First-principles data

r2SCAN, at 300 K with vibrations gives CsB4O6 (R-3) a V(300 K) from r2SCAN with phonon contributions of 13.30 Å3/atom.
In the lab, Ba3Nb2O8 (R-3m) shows a volume of 17.29 Å³/atom (diffraction). PBEsol predicts that palmierite-type Ba3Nb2O8 (R-3m) has a volume per atom of 17.0 Å3/atom.